Calculated properties

According to hybrid DFT (HSE06), cubic barium stannate (Pm-3m) has a theoretical smallest direct gap of 2.95 eV. Experimentally, it has a smallest direct gap of 3.57 eV (cubic perovskite, single crystal, 300 K, STEM-EELS).
According to hybrid DFT (HSE06), NaSrLaW3O12 (I-4) has a theoretical smallest direct gap of 4.50 eV, a volumetric mass density of 6.36 g/cc and an energy above the convex hull of competing phases of 24 meV/atom.
At the DFT (r2SCAN) level, LiMg2AlTe4 (I-42m) shows a theoretical smallest direct gap of 3.01 eV.
According to hybrid DFT (HSE06), CaNiO3 (Pnma) has a theoretical smallest direct gap of 0.77 eV.
At the HSE06+D3 level, PbO (Cmcm) shows a theoretical smallest direct gap of 2.72 eV, a theoretical band-gap energy (incl. SOC) of 2.44 eV, a volumetric mass density of 8.57 g/cc and an energy above the convex hull of competing phases of 49 meV/atom. When PbO (P4/nmm) is measured, the smallest direct gap is 2.84 eV (300 K, optical absorption) and the band gap is 1.94 eV (300 K, optical absorption). When PbO (phase not stated) is measured, the density is 9.6 g/cm³.
At the hybrid DFT (HSE06) level, MgGeV2O8 (P-4) shows a theoretical smallest direct gap of 5.37 eV, a volumetric mass density of 2.18 g/cc and an energy above the convex hull of competing phases of 18 meV/atom.
At the hybrid DFT (HSE06) level, InSeF (C2/m) shows a theoretical smallest direct gap of 2.24 eV and a theoretical band-gap energy (incl. SOC) of 1.85 eV.
At the DFT (r2SCAN) level, LiCuAl2S4 (I-4) shows a theoretical smallest direct gap of 2.73 eV.
At the HSE06+D3 level, HfS2 (R-3m) shows a theoretical smallest direct gap of 2.77 eV, a theoretical band-gap energy (incl. SOC) of 1.44 eV, a volumetric mass density of 6.18 g/cc and an energy above the convex hull of competing phases of 11 meV/atom. Measurements on HfS2 (hexagonal, P-3m1) find a density of 6.03 g/cm³ (theoretical density). Measurements on HfS2 (phase not stated) find a band gap of 1.96 eV (single crystal, 298 K, indirect, E perpendicular to c, optical transmission).
According to hybrid DFT (HSE06), CaB5O7F3 (Cmc21) has a theoretical smallest direct gap of 8.78 eV.
According to HSE06+D3, Li2CdGeS4 (Pmn21) has a theoretical smallest direct gap of 3.63 eV and a volumetric mass density of 3.36 g/cc. Experimentally, it has a band gap of 3.15 eV.
At the hybrid DFT (HSE06) level, RaTiN2 (I-42d) shows a theoretical smallest direct gap of 2.69 eV and a theoretical band-gap energy (incl. SOC) of 2.55 eV.
According to hybrid DFT (HSE06), SbF5 (antimony pentafluoride) (C2/c) has a theoretical smallest direct gap of 6.45 eV and a theoretical band-gap energy (incl. SOC) of 6.31 eV.
At the hybrid DFT (HSE06) level, MgB2C2 (Cmce) shows a theoretical smallest direct gap of 2.00 eV.
According to hybrid DFT (HSE06), Bi2NiO4 (P4/ncc) has a theoretical smallest direct gap of 2.82 eV, a volumetric mass density of 8.72 g/cc and an energy above the convex hull of competing phases of 50 meV/atom.
At the hybrid DFT (HSE06) level, Nd2O2Te (neodymium oxytelluride) (I4/mmm) (remark: 4f levels left out) shows a theoretical smallest direct gap of 2.96 eV and a theoretical band-gap energy (incl. SOC) of 2.16 eV.
According to r2SCANh, Ba2V2O7 (barium pyrovanadate) (C2/m) has a theoretical smallest direct gap of 4.77 eV, a theoretical band-gap energy (incl. SOC) of 4.65 eV, a volumetric mass density of 4.04 g/cc and an energy above the convex hull of competing phases of 64 meV/atom. Measurements on Ba2V2O7 (P-1) find a band gap of 3.09 eV (powder, UV-visible absorption edge).
According to hybrid DFT (HSE06), BaInI3 (P21/c) has a theoretical smallest direct gap of 2.74 eV.
According to hybrid DFT (HSE06), Mn3In2Cl8 (C2/m) has a theoretical smallest direct gap of 3.50 eV.
At the hybrid DFT (HSE06) level, La2O3 (lanthanum oxide) (P63mc) shows a theoretical smallest direct gap of 5.18 eV. In experiments on La2O3 (C-form, Ia-3), the optical gap is 5.6 eV (film, onset of strong absorption, UV absorption edge).
According to r2SCAN0, Ca15ZnO16 (P42/nmc) has a theoretical smallest direct gap of 5.36 eV and a volumetric mass density of 3.39 g/cc.
According to hybrid DFT (HSE06), ordered Ga0.5Al0.5Ge0.75Si0.25Se (R3m) has a theoretical smallest direct gap of 1.34 eV and a theoretical band-gap energy (incl. SOC) of 1.28 eV.
At the hybrid DFT (HSE06) level, Y3AsSe3 (Pm-3m) shows a theoretical smallest direct gap of 0.82 eV and a theoretical band-gap energy (incl. SOC) of 0.68 eV.
According to r2SCAN+rVV10, Ca3GeSe2S2 (Cm) has a theoretical smallest direct gap of 1.03 eV.